Calculated properties

r2SCAN+D4 run on zinc blende BeTe finished: elastic tensor component C33 = 103 GPa, elastic tensor component C44 = 53.4 GPa, elastic tensor component C66 = 53.4 GPa
PBE+D3 run on Ba₂GaSe₄ [No. 14] finished: lattice parameter a = 13.170 Å, lattice constant b = 6.407 Å, unit cell dimension c = 20.568 Å, beta = 104.61 ° [expt.: a = 13.239, b = 6.431, c = 20.643 Å (single crystal, single-crystal X-ray diffraction, on the paper's own axes)]
HSE06+D3 run on zinc blende InAs [No. 216] finished: computed VBM–CBM gap = 0.59 eV [expt.: band gap 0.35 eV (cubic, 293 K)]
PBE+D3 run on rutile ZnF₂ finished: volume per atom = 12.0 Å³ per atom [expt.: volume 11.56 Å³/atom (diffraction)]
HSE run on B1 YbAs finished: computed VBM–CBM gap = 0.00 eV [expt.: band gap 0 eV (a metal, no gap)]
PET-OMat, harmonic, on a structure that the potential relaxed and DFT didn't run on YAG (Y₃Al₅O₁₂) (remark: without LO-TO splitting) finished: top zone-centre optical mode = 831 cm^-1 [expt.: highest zone-centre phonon 857 cm⁻¹ (garnet, powder, 300 K, Raman spectroscopy)]
AM05 run on cubic Lu₂O₃ finished: computed smallest direct band-gap energy E_g,dir = 3.60 eV [expt.: band gap 5.8 eV (cubic)]
BEEF-vdW run on Mn₂SiO₄ [No. 62] finished: local spin moment on Mn = 4.18 Bohr magnetons [expt.: ordered moment 2.56 μB (tephroite, single crystal, for Mn, 20 K, M1 site, antiferromagnetic component, in applied magnetic field, polarized neutron diffraction)]
r²SCAN run on A15 Nb₃Sn finished: formation energy from the elements = -0.23 eV/atom [expt.: NbSn0.3333 (alloy, Pm-3n): formation enthalpy -21.59 kJ/mol (298 K, Knudsen effusion mass spectrometry at high temperature)]
revPBE run on 9R-BaRuO₃ [No. 166] (remark: without LO-TO splitting) finished: top zone-centre optical mode = 607 cm^-1 [expt.: highest zone-centre phonon 625 cm⁻¹ (9-layer polytype, single crystal, 300 K, Raman scattering)]
revPBE run on dioptase (CuSiO₃·H₂O) finished: local spin moment on Cu = 0.60 Bohr magnetons
r²SCAN run on montebrasite (LiAl(PO₄)(OH)) finished: volume per atom = 8.9 Å³ per atom [expt.: volume 8.90 Å³/atom (diffraction)]